{"compound": "Mg2Sc2Au", "space_group": "I4/mmm", "method": "LDA", "bulk modulus K [GPa]": 70}
{"compound": "Ni2Rh2Al5Si3", "space_group": "Fmm2", "method": "PET-OMat-S (machine-learned potential)", "bulk modulus K [GPa]": 129}
{"compound": "NbTa4Mo", "space_group": "C2/m", "method": "MACE-MPA-0 (machine-learned potential)", "bulk modulus K [GPa]": 214}
{"compound": "ScRuNiGe2", "space_group": "I-4m2", "method": "SevenNet-0 (machine-learned potential)", "bulk modulus K [GPa]": 128}
{"compound": "AgAu3Ga4O8", "space_group": "R-3m", "method": "PBEsol", "bulk modulus K [GPa]": 169}
{"compound": "CaCuAs", "space_group": "P4/nmm", "method": "PET-MAD-S 1.6 (machine-learned potential)", "bulk modulus K [GPa]": 61}
{"compound": "Li2NbVS4", "space_group": "P-6m2", "method": "PBEsol", "bulk modulus K [GPa]": 88}
{"compound": "MnIrCoSn", "space_group": "F-43m", "method": "PBEsol", "bulk modulus K [GPa]": 207}
{"compound": "Li2ThAs2", "space_group": "P-3m1", "method": "PET-OMat-S (machine-learned potential)", "bulk modulus K [GPa]": 52}
{"compound": "LuIn3", "space_group": "Pm-3m", "method": "r2SCAN", "bulk modulus K [GPa]": 62}
{"compound": "Ru2NiSn", "space_group": "P4/mmm", "method": "LDA", "bulk modulus K [GPa]": 250}
{"compound": "Ni2PtAl5", "space_group": "Imm2", "method": "EAM (force field)", "bulk modulus K [GPa]": 103}
{"compound": "In4PAs3", "space_group": "Amm2", "method": "PET-OMAD-S+D3(BJ) (machine-learned potential)", "bulk modulus K [GPa]": 62}
{"compound": "CaIn2Te4", "space_group": "I422", "method": "PBEsol", "bulk modulus K [GPa]": 29}
{"compound": "Mn2Zr2CSi2", "space_group": "I4/mmm", "method": "HSEsol", "remark": "doubtful", "bulk modulus K [GPa]": 117}
{"compound": "Ca2YO3", "space_group": "P-3m1", "method": "HISS", "bulk modulus K [GPa]": 137}
{"compound": "SrLa2HfO6", "space_group": "R-3", "method": "r2SCAN", "bulk modulus K [GPa]": 103}
{"compound": "PuSb", "space_group": "Fm-3m", "method": "LDA", "bulk modulus K [GPa]": 69, "experiment": "bulk modulus = 68 GPa"}
{"compound": "Na9PTe3", "space_group": "Pm-3m", "method": "r2SCAN", "bulk modulus K [GPa]": 22}
{"compound": "CoNi4Al5", "space_group": "P3m1", "method": "EAM (force field)", "remark": "doubtful: it relaxed to a cell whose proportions differ from the given one's by over 8%", "bulk modulus K [GPa]": 69}
{"compound": "TiMo4Ge3", "space_group": "I4/mmm", "system": "constrained to the TiRu4Ge3 lattice", "method": "HSE06", "bulk modulus K [GPa]": 318}
{"compound": "FePd2PtNi4", "space_group": "P2/m", "method": "MACE-MPA-0 (machine-learned potential)", "bulk modulus K [GPa]": 196}
{"compound": "NbRuCoAl", "space_group": "Pmmm", "method": "PBEsol", "bulk modulus K [GPa]": 219}
{"compound": "FeCo2Ni9", "space_group": "P4/mmm", "method": "EAM (force field)", "bulk modulus K [GPa]": 174}